{"formula": "NaV₂O₄", "sg": "No. 15", "xc": "r²SCAN", "atomisation energy per atom [eV atom⁻¹]": 5.62}
{"formula": "MnI2", "sg": "P-3m1", "xc": "GGA-PBE", "a [Å]": 4.156, "c-axis length [Å]": 7.743, "experiment": "a = 4.16, c = 6.82 Å (CdI2 type)"}
{"formula": "coloradoite (mercuric telluride)", "xc": "DFT-LDA", "elastic modulus C33 [GPa]": 58.6, "elastic modulus C44 [GPa]": 22.6, "elastic modulus C66 [GPa]": 22.6, "experiment": "C44 = 20.4 GPa (single crystal, 290 K)"}
{"formula": "GdPd₃", "sg": "No. 221", "xc": "HSE06+D3", "enthalpy of formation [eV atom⁻¹]": -1.04, "experiment": "formation enthalpy = -319 kJ/mol (powder, direct synthesis calorimetry)"}
{"formula": "Li₂B₄O₇ (dilithium tetraborate)", "sg": "No. 110", "xc": "revPBE+D3", "low-frequency dielectric constant": 10.4, "experiment": "static permittivity = 9.5 (single crystal, (110)-cut <001>-propagation SAW substrate)"}
{"formula": "cubic caesium silver antimony chloride", "xc": "SCAN", "enthalpy of formation [eV atom⁻¹]": -1.51}
{"formula": "TbB₄ (terbium tetraboride)", "sg": "No. 127", "xc": "r²SCAN+rVV10", "a [Å]": 7.100, "c-axis length [Å]": 4.017, "experiment": "a = 7.118, c = 4.029 Å (tetragonal)"}
{"formula": "Nd₂Ti₂O₇ (neodymium dititanate)", "sg": "No. 4", "xc": "HSE06+D3", "remark": "4f levels left out", "calculated bandgap [eV]": 4.59}
{"formula": "Nb₄AlC₃", "sg": "No. 194", "xc": "rVV10", "aggregate shear modulus [GPa]": 141, "isotropic Young's modulus [GPa]": 347, "Poisson coefficient ν in the isotropic approximation": 0.225, "elastic modulus C11 [GPa]": 404, "elastic modulus C12 [GPa]": 120, "elastic modulus C13 [GPa]": 128, "experiment": "shear modulus = 127 GPa (413 MAX phase), Young's modulus = 306 GPa, Poisson's ratio = 0.2 (413 MAX phase)"}
{"formula": "Pr₂Te₄O₁₁", "sg": "No. 15", "xc": "r²SCANh", "mean atomic volume [A^3/atom]": 15.7, "experiment": "volume = 15.30 Å³/atom (diffraction)"}
{"formula": "Na2O2", "sg": "P-62m", "xc": "SCAN", "mean atomic volume [A^3/atom]": 11.9, "experiment": "volume = 12.40 Å³/atom (diffraction)"}
{"formula": "alpha-niobium subcarbide", "sg": "No. 62", "xc": "optB86b-vdW", "enthalpy of formation [eV atom⁻¹]": -0.55, "experiment": "Nb2C (phase not stated): formation enthalpy = -45.4 kcal/mol (298 K)"}